Computed values

At the PET-MAD, by classical dynamics at 300 K level, half-Heusler LiMgSb (temperature: 1200) shows a linear expansion coefficient α at 300 K from uMLIP molecular dynamics of 19.4 ×10⁻⁶ K⁻¹.
At the DFT-r2SCAN level, Ge3 N4 (P31c) shows an electron band mass of 0.27 mₑ.
At the DFT-r2SCAN level, Al9 Ir3 Sc2 (Cmcm) shows an E$_{form}$ of -0.90 eV per atom.
At the r2SCAN+D4 level, Po1 S5 Se6 W6 (P31m) shows an E$_{form}$ of -0.66 eV per atom.
At the DFT-r2SCAN level, Ag1 Pt2 Se4 (P2/m) shows an average volume per atom of 22.3 Å3/atom.
At the DFT-r2SCAN level, a Ge2 Mo3 Si4(001) slab (I4/mmm) shows a surface energy of 1.41 J/m².
At the DFT-HSE06 level, O8 Pb8 Pt1 (P$\bar{4}$m2) shows a calculated energy gap of 1.28 eV.
At the DFT-r2SCAN level, Hf2N (R-3m) shows a net magnetic moment μ of 0.00 μB per atom.
According to DFT-HSE06, Sr3Lu(BO3)3 (P1) has a net magnetic moment μ of 0.00 μB per atom.
According to DFT-r2SCAN, La12Cu11Sb16 (P-4) has an E$_{form}$ of -0.97 eV per atom.
At the HSE06+D3 level, PbSe (Cmcm) shows an average volume per atom of 27.0 Å3/atom. In experiments on PbSe (Fm-3m), the volume is 28.67 Å³/atom (298 K, diffraction).
At the DFT-r2SCAN level, Be1 Cd2 O3 (Cmcm) shows a mass density of 6.25 g/cc, an E$_{hull}$ (compound itself excluded from the hull) of 186 meV/atom and a cohesive energy of 4.05 eV per atom.
According to DFT-r2SCAN, a Nb2 O8 Ti1 Zn1(112) slab (P$\bar{4}$m2) has a surface energy of 0.91 J/m².
According to DFT-r2SCAN, As1 Ge1 Nb1 (P4/nmm) has a net magnetic moment μ of 0.00 μB per atom.
According to DFT-PBEsol, Bi1 Cd1 Mg6 (P$\bar{6}$m2) has an average volume per atom of 23.6 Å3/atom.
At the DFT-r2SCAN level, La1 Ni2 Sb2 (P4/nmm) shows a calculated energy gap of 0.00 eV.
According to DFT-r2SCAN, Li2 Ru1 Si1 Sr1 (P4/nmm) has a modulus of rigidity of 20 GPa and a Young's modulus of 49 GPa.
At the DFT-r2SCAN level, In1 La3 Se6 (P2$_1$2$_1$2) shows an average volume per atom of 27.6 Å3/atom.
According to DFT-r2SCAN, Bi1 O6 Y3 (R$\bar{3}$) has a compression modulus of 141 GPa.
According to DFT-PBEsol, an Ag6 Al2 Re1(001) slab (I4/mmm) has a surface energy of 1.06 J/m².
According to DFT-r2SCAN, Al2 Ge2 Th1 (P$\bar{3}$m1) has a calculated energy gap of 0.00 eV.
According to DFT-r2SCAN, N4 Sc2 Sr3 (Pnna) has an average volume per atom of 18.3 Å3/atom.
At the DFT-r2SCAN level, Bi24 O37 (P1) shows an E$_{form}$ of -1.25 eV per atom.
According to DFT-PBEsol, BaPdCd (P4/nmm) has a net magnetic moment μ of 0.00 μB per atom.